Simulation summary

* Hf₃C₂N (P3̄m1): DFT (PBEsol) bulk modulus 259 GPa
* MoTiGe (Pnma): PET-OMat-S (machine-learned potential) bulk modulus 171 GPa
* AgNaC₂ (P4/mmm): PET-OMAD-S (machine-learned potential) bulk modulus 41 GPa
* Li3CdTi4Al4Ga4 (Fmm2): MACE-MPA-0 (machine-learned potential) bulk modulus 87 GPa
* InAg₆SrBa (P3m1): DFT (PBEsol) bulk modulus 58 GPa
* Al₆PAs₅ (C2): DFT (PBEsol) bulk modulus 75 GPa
* PbSr₃NaB₃N₆ (R3̄m): hybrid DFT (HSE06) bulk modulus 78 GPa
* W₂ZrO₈ (C2/m): DFT (PBEsol) bulk modulus 27 GPa [lab value: W2ZrO8 (alpha, cubic, P213): bulk modulus = 75.5 GPa (single crystal, 300 K, pulse-echo ultrasound)]
* CaY2Pd (P4/mmm): DFT (PBEsol) bulk modulus 44 GPa
* Zr₅NO₂ (C2/c): MACE-MPA-0 (machine-learned potential) bulk modulus 182 GPa
* ordered HMg₀.₅Hg₀.₅OF (Pm): DFT (PBEsol) bulk modulus 78 GPa
* ordered PtIn₁.₅Ga₀.₅ (Pn3̄m): PET-OMat-S (machine-learned potential) bulk modulus 88 GPa